Task: estimate the rVV10 result for a neutral W-on-Te antisite (W_Te) in ordered WSe1.5Te0.5 (#8) (simulation box of 24 atoms) (remark: doubtful).
Answer: net spin magnetisation per cell 0.480 μB and maximum spin magnetic moment on a single atom 0.124 μB

Task: estimate the DFT-PBE result for the (1 0 0) face of Na3VO4 (#121) (slab thickness = 12.5 Å).
Answer: ionization energy 5.3 eV

Q: What does DFT-PBE give for a neutral C vacancy (V_C) (site 1 of 3) in TaNb3C3 (#160) ((0001) biaxial strain ε = +1.5% (indexed on the ordered crystal's axes), 28 atoms per cell)?
A: The DOS within ~0.4 eV of EF is 0.483 states/eV per atom.

Task: estimate the r2SCAN+SOC result for Mg replacing Ca (Mg_Ca) in Ca3NbO4 (#221) (1-in-12 replacement) (remark: doubtful: it includes the strain energy of another functional's geometry).
Answer: substitutional energy 0.9 eV

Task: estimate the DFT-PBEsol result for B1 ZnO.
Answer: volume 10 Å^3/atom
In experiments on ZnO (P63mc), the volume is 11.90 Å³/atom (293 K, diffraction).

Q: What does DFT (LDA) give for zinc-blende GaN (#216) (remark: doubtful: it includes the strain energy of another functional's geometry)?
A: The enthalpy of formation is -0.9 eV/atom.
In experiments on GaN (P63mc), the formation enthalpy is -37.7 kcal/mol (standard heat of formation extracted from N2 equilibrium pressure curve, equilibrium N2 pressure).

Task: estimate the PET-OMat-S (machine-learned potential) result for YAl4 (#74).
Answer: G_Hill 46.81 GPa, Hill-averaged Young's modulus 116.1 GPa and highest Gamma-point phonon wavenumber of the calculated cell 360.1 cm-1

Q: What does DFT (r2SCAN) give for the (1 1 0) face of cubic CdSe (#216) (slab thickness = 11.0 Å)?
A: The electron affinity is 4.4 eV.
In the lab, CdSe (hexagonal, P63mc) shows an electron affinity of 4.95 eV.

Q: What does DFT-PBEsol give for Pt3Te3SeS2 (#146)?
A: The volume is 21 Å^3/atom.

Task: estimate the DFT-PBEsol result for the (110) surface of B2 NiMn (Pm-3m) (8.3 Å film).
Answer: DOS within ~0.2 eV of EF 0.628 states/eV per atom, spin polarisation in the vicinity of the Fermi level -28.41 % and maximum spin magnetic moment on a single atom 3.635 μB

Task: estimate the DFT (LDA) result for the (100) surface of K2PbPCl (Cmmm) (6.5 Å film).
Answer: E_surf 0.2 J/m^2

Task: estimate the vdW-DF2 result for B substituting for C (site 2 of 2) in SnC3O8 (C2) (1 in 6).
Answer: computed largest eigenvalue gap in the neighborhood of the Fermi level 2.514 eV and computed ε(lowest unoccupied) − ε(highest occupied) 0.000 eV

Task: estimate the DFT-PBE result for a substitutional As dopant (As_C) in a sheet of C (1-in-32 replacement) (remark: doubtful).
Answer: net spin magnetisation per cell 1 μB

Task: estimate the DFT-PBE result for IrPdSi2 (Pmn21).
Answer: enthalpy of formation -0.6 eV/atom

Q: What does DFT (LDA) give for the (1 1 0) face of ordered PbSe0.5Te0.5 (#99) (slab thickness = 12.7 Å)?
A: The computed band gap is 0.7 eV.
As measured, bulk PbSe0.5Te0.5 (alloy, Fm-3m) has a band gap of 0.3 eV (300 K, optical gap).

Q: What does rev-vdW-DF2 give for WMo2 (#69)?
A: The volume is 16 Å^3/atom.